* Cs₄RbAuO₂S (space group P4/mmm): r2SCAN meta-GGA volume 35.9 Å3/atom
* Sr₂CaNbO₆ (space group C2/m): MACE-MPA-0 (machine-learned potential) volume 14.8 Å3/atom
* SrMgCr₂O₈ (space group I-4m2): GGA-PBEsol volume 13.4 Å3/atom
* C₅H₅FIN (space group P2₁/m), external pressure of 3 GPa: rVV10 volume 11.2 Å3/atom
* CO₂ (space group R-3c), external pressure of 1 GPa: PBEsol+D4 volume 13.3 Å3/atom [measured: CO2 (Pa-3) at ambient pressure: volume = 14.82 Å³/atom (150 K, diffraction)]
* Mn3Si (space group Pm-3n): PET-OMat-S (machine-learned potential) volume 11.0 Å3/atom [measured: Mn3Si (Fm-3m): volume = 11.67 Å³/atom (diffraction)]
* Nb2AsP (space group Cm), +3% uniaxial strain along [001]: SevenNet-0 (machine-learned potential) volume 17.3 Å3/atom
* CCl₃F₃Sn (space group C2/m): r²SCAN+D3(BJ) volume 23.6 Å3/atom
* Mg₄ZrAg₅ (space group P4/mmm): DFT-LDA volume 17.2 Å3/atom
* LaYSbAs (space group R3m): MS0 volume 29.5 Å3/atom
* Al₂S₃ (space group I4₁md): r2SCAN meta-GGA volume 23.9 Å3/atom
* VRh₃ (space group Pm-3m): DFT-LDA volume 13.0 Å3/atom [measured: volume = 13.66 Å³/atom (diffraction)]